DFT results

Calculations on ordered In0.95Al0.05Sb0.2As0.8 (No. 1) with DFT-HSE06 yield a computed band-gap energy of 0.48 eV. Calculations on Th3ZrO8 (R-3m) with DFT-HSE06 yield a computed band-gap energy of 5.60 eV. With DFT-HSE06, we obtain for Ta2NbC3 (No. 194) a computed band-gap energy of 0.00 eV. Calculations on yttrium indium oxide (YInO3) (No. 62) (nonmagnetic calculation) with r2SCANh yield a computed band-gap energy of 4.27 eV. When YInO3 (P63cm) is measured, the band gap is 3.8 eV (powder, diffuse reflectance edge). With DFT-HSE06, we obtain for Ca4GeI4 (No. 12) a computed band-gap energy of 1.11 eV. With an optimally tuned hybrid with spin-orbit coupling, we obtain for ordered Mg0.5Hg0.5GeP2 (No. 82) a computed band-gap energy of 1.79 eV. With DFT-HSE06, we obtain for CdP2O6N2H6 (No. 147) a computed band-gap energy of 6.39 eV. With DFT-HSE06, we obtain for La31SnO32Se8S16 (No. 8) a computed band-gap energy of 2.38 eV. Calculations on MgCdZn2S4 (I-42m) with evGW0 yield a computed band-gap energy of 3.88 eV. With DFT-r2SCAN, we obtain for KGaTe2 (I4/mcm) a computed band-gap energy of 1.02 eV. Calculations on Na2Mg2NiGa4Al18Ti2O41 (No. 8) with DFT-HSE06 yield a computed band-gap energy of 1.33 eV. With r2SCAN+rVV10, we obtain for ordered Ga0.2Al0.8Sb (No. 36) a computed band-gap energy of 1.11 eV. When Ga0.2Al0.8Sb (alloy, F-43m) is measured, the band gap is 1.49 eV (300 K, cast ingot, p-type 8.6e17 to 2.8e18 cm-3, optical). With DFT-HSE06, we obtain for B7AsO12 (P21/c) a computed band-gap energy of 6.71 eV. With HSEsol, we obtain for NaAcMg4Zn12N12 (No. 146) a computed band-gap energy of 1.38 eV. Calculations on GaAl2Se3 (No. 15) with G0W0 with spin-orbit coupling yield a computed band-gap energy of 2.50 eV. With HSE06+D3, we obtain for TlAl7P8S32 (No. 81) a computed band-gap energy of 3.07 eV.